[BEEF-vdW] rutile VO2, +3% strain applied along the [110] axis: calculated bandgap = 0.00 eV [measured: unstrained VO2 (monoclinic M1, P21/c): band gap = 0.7 eV (approximate, insulating phase below 68 C)]
[GGA-PBEsol] La2ZrO2 (#139): bulk modulus B = 43 GPa
[r²SCAN] SrCaMgAl7 (P-4m2), at 2 GPa: density of states within about 0.4 eV of the Fermi energy = 0.231 states/eV per atom
[LAK] RhPdAs (#129): density of states within about 0.2 eV of the Fermi energy = 0.147 states/eV per atom
[r²SCAN] Li6UO6 (#166), (0001) biaxial strain, ε = +3%: (0001) out-of-plane strain = -1.467 %
[GFN1-xTB (tight binding)] Al7GaP2As6 (#25): frequency of the lowest Γ-point optical mode (negative values denote imaginary frequencies) = 47.52 cm-1
[PET-OMat-S+D3(BJ) (machine-learned potential)] Na2LiCu3C6 (#155): mean atomic volume = 17.3 Å3/atom
[B1WC] NiSeO3 (#62), (001) biaxial strain, ε = -4.5% (remark: not the ground state): calculated bandgap = 3.26 eV
[HSE] NaGaAsH (#186), cell parameters taken from NaGaPH: calculated bandgap = 2.22 eV
[GGA-PBEsol] Hf2Ti2BiSb (#107) (remark: without LO-TO splitting): ω_max(Γ) = 301 cm-1
[r²SCAN] NaSrHfNbO6 (#216): heat of formation = -3.25 eV per atom
[AM05+U+SOC] BiCrBr6 (#5): largest local spin magnetic moment μ_spin = 3.214 μB, maximum absolute local orbital moment = 0.026 μB
[HSE] ordered Ta1.5Nb0.5O5 (#8), (001) biaxial strain, ε = -0.8%: mean atomic volume = 13.6 Å3/atom
[rVV10] C26H12F6N2S4 (#2): lattice parameter a = 6.034 angstrom, unit cell dimension b = 8.068 angstrom, c lattice constant = 23.23 angstrom, calculated density = 1.789 g/cm³, avg. NN distance rNN = 1.265 angstrom [measured: a = 6.051, b = 8.183, c = 23.268 Å (single crystal, single-crystal X-ray diffraction, on the paper's own axes)]
[PET-MAD-S 1.6 (machine-learned potential)] Al3Se2S (#15): mean atomic volume = 18.7 Å3/atom
[HSE] Co3Pd4Ni (#25) (remark: doubtful: it includes the strain energy of another functional's geometry): heat of formation = -0.26 eV per atom
[HSE] W5Co (#65), -1.5% strain applied along the [100] axis (remark: doubtful): mean atomic volume = 15.1 Å3/atom
[GGA-PBEsol] MoMnIrGe (#216), +2% strain applied along the [001] axis (remark: doubtful): element-resolved orbital moment for the most magnetic element = 0.055 μB, ΔE vs. the undeformed cell = 3.299 meV atom⁻¹, uniaxial tensile stress (negative in compression) = 3.822 GPa
[r²SCAN] In2Fe2SbTe3 (#44): magnetic moment per atom = 0.80 μB/atom
[PBEsol+DMFT] VAu2 (Cmcm), +2.4% biaxial strain in the (010) plane: largest paramagnetic-state d-shell local moment at long times = 2.468 μB, max. instantaneous d moment = 2.881 μB
[SevenNet-l3i5 (machine-learned potential)] Ag2AsOF5 (#44), (001) biaxial strain, ε = -2%: ΔE vs. the undeformed cell = 2.981 meV atom⁻¹, average in-plane stress (tensile positive) = -1.309 GPa
[HSE] Sn3Si3N8 (C2): calculated min. direct gap = 2.939 eV
[DFT-LDA] C2H7ClN4O4Se (P-1): calculated min. direct gap = 2.802 eV
[GGA-PBEsol] Zr3Ta5Si8 (Pm): mean atomic volume = 15.8 Å3/atom
[optB88-vdW] W2GaC (#194): calculated bandgap = 0.00 eV
[GGA-PBEsol] K2BaIrO5 (#71), (001) biaxial strain, ε = -0.5%: density of states within about 0.2 eV of the Fermi energy = 0.686 states/eV per atom, ΔE vs. the undeformed cell = 0.677 meV atom⁻¹, average in-plane stress (tensile positive) = -1.172 GPa
[SevenNet-l3i5 (machine-learned potential)] Ge3SiC (Cm): Debye temperature from elastic constants = 328.0 K
[PET-MAD-S 1.6 (machine-learned potential)] CuS (#186): mean atomic volume = 17.3 Å3/atom [measured: CuS (P63/mmc): volume = 17.01 Å³/atom (diffraction)]
[GGA-PBEsol] MnAgCu2 (#166): magnetic moment per atom = 0.00 μB/atom
[r²SCAN] CuMoF6 (#148): heat of formation = -2.38 eV per atom
[PBEsol+DMFT] Na2SiMoN4 (#82), (001) biaxial strain, ε = +1.5%: largest paramagnetic-state d-shell local moment at long times = 0.028 μB, max. instantaneous d moment = 1.653 μB
[r²SCAN] Sr3PbH2 (#63): electron band mass = 0.23 mₑ